{"compound": "trigonal CrWN2", "space_group": "P3m1, trigonal", "method": "DFT-LDA", "remark": "doubtful: it includes the strain energy of another functional's geometry", "E_f [eV/atom]": -0.74}
{"compound": "pyrite-type magnesium peroxide", "system": "-0.5% biaxial strain in the (110) plane", "method": "DFT (PBE)", "total energy per atom referenced to zero strain [meV per atom]": 0.400, "mean in-plane stress (negative in compression) [GPa]": -1.304}
{"compound": "tetragonal TaLuCa2O6", "space_group": "P4/mmm, tetragonal", "method": "HSEsol", "calculated smallest direct gap [eV]": 2.404}
{"compound": "orthorhombic TiF2Cl2", "space_group": "Cmmm, orthorhombic", "system": "-0.5% biaxial strain in the (010) plane", "method": "r2SCAN+D3(BJ)", "lattice parameter a [Å]": 3.866, "unit cell dimension b [Å]": 14.91, "length of lattice vector c [Å]": 3.862, "mass density [g/cm^3]": 2.339, "average distance from each atom to its closest neighbor [Å]": 2.050, "shortest Ti nearest-neighbour distance [Å]": 1.931}
{"compound": "trigonal Cd6S4SeTe", "space_group": "P3m1, trigonal", "method": "AM05", "mean atomic volume [Å³ per atom]": 27.1}
{"compound": "tetragonal TaTi4C5", "space_group": "I4/mmm, tetragonal", "method": "DFT (PBE)", "near-Fermi-level density of states (DOS, window half-width ≈ 0.2 eV) [states/eV per atom]": 0.215}
{"compound": "orthorhombic Ga2YLuO6", "space_group": "Imm2, orthorhombic", "method": "r2SCAN meta-GGA", "remark": "without LO-TO splitting", "ω_max(Γ) [cm-1]": 725}
{"compound": "Ti2MoCo", "space_group": "P4/mmm", "method": "MACE-MPA-0 (machine-learned potential)", "mean atomic volume [Å³ per atom]": 14.5}
{"compound": "trigonal Ga4Te3Se", "space_group": "P-3m1, trigonal", "system": "P-3m1 order with 17% unlike pairs", "method": "PBE+D3(BJ)", "remark": "doubtful: the gap is so narrow that the bands may be crossed or inverted", "calculated energy gap [eV]": 0.09}
{"compound": "hexagonal Sn6W6Lu", "space_group": "P6/mmm, hexagonal", "method": "PET-OMat-S (machine-learned potential)", "remark": "without LO-TO splitting", "ω_max(Γ) [cm-1]": 224}
{"compound": "orthorhombic Zn2GaInNi4", "space_group": "Pmmm, orthorhombic", "method": "DFT (PBE)", "calculated energy gap [eV]": 0.00}
{"compound": "Pt2CoNi2Al5", "space_group": "C2/m", "system": "+1.6% uniaxial strain along [010], other dimensions held", "method": "DFT (PBEsol)", "near-Fermi-level density of states (DOS, window half-width ≈ 0.2 eV) [states/eV per atom]": 0.429, "total energy per atom referenced to zero strain [meV per atom]": 2.939, "uniaxial stress σ (positive in tension) [GPa]": 4.665}
{"compound": "orthorhombic ZrHfO3S", "space_group": "Pmm2, orthorhombic", "method": "DFT (PBEsol)", "E_f [eV/atom]": -2.92}
{"compound": "rocksalt scandium mononitride", "space_group": "Fm-3m, cubic", "method": "DFT (PBE)", "bulk modulus B [GPa]": 199, "observed": "bulk modulus = 221 GPa (powder, synchrotron XRD in a diamond anvil cell to 53.9 GPa)"}
{"compound": "CuAu-ordered GaInSb2", "method": "PBE+D3(BJ)", "remark": "without LO-TO splitting", "ω_max(Γ) [cm-1]": 201}
{"compound": "orthorhombic Zn2CdO3", "space_group": "Imm2, orthorhombic", "system": "+1.5% biaxial strain in the (100) plane", "method": "PBE+D4", "total energy per atom referenced to zero strain [meV per atom]": 3.406, "mean in-plane stress (negative in compression) [GPa]": 2.747}
{"compound": "orthorhombic SiGe", "space_group": "Ama2, orthorhombic", "system": "+2% uniaxial strain along [010]", "method": "Tersoff (force field)", "remark": "without LO-TO splitting", "ω_max(Γ) [cm-1]": 491, "observed": "Si0.5Ge0.5 (diamond-type random alloy, Fd-3m): highest zone-centre phonon = 490 cm⁻¹ (film, 300 K, Raman scattering)"}
{"compound": "Janus SnSSe", "space_group": "P3m1, trigonal", "method": "PET-OMat-S+D3(BJ) (machine-learned potential)", "mean atomic volume [Å³ per atom]": 24.3}
{"compound": "GeSn2N4", "space_group": "P21/m", "method": "PET-MAD-S 1.6 (machine-learned potential)", "frequency of the lowest Γ-point optical mode (negative values denote imaginary frequencies) [cm-1]": 63.37}
{"compound": "GeBiSbS4", "system": "isolated sheet, +1% biaxial strain in its plane", "method": "DFT-LDA", "calculated smallest direct gap [eV]": 0.972}
{"compound": "rhombohedral Zn2CdMg2O5", "space_group": "R3m, rhombohedral", "method": "PW91", "E_f [eV/atom]": -1.86}
{"compound": "trigonal AlGaSb2", "space_group": "P3m1, trigonal", "method": "PET-OMAD-S (machine-learned potential)", "bulk modulus B [GPa]": 49}
{"compound": "monoclinic Pb8S2Se5Te", "space_group": "Pm, monoclinic", "method": "r2SCAN meta-GGA", "remark": "doubtful", "electron effective mass [mₑ]": 0.16}
{"compound": "cubic SnPd2Li", "space_group": "Fm-3m, cubic", "method": "DFT (PBE)", "near-Fermi-level density of states (DOS, window half-width ≈ 0.2 eV) [states/eV per atom]": 0.393, "mean Fermi speed [10⁵ m/s]": 8.792}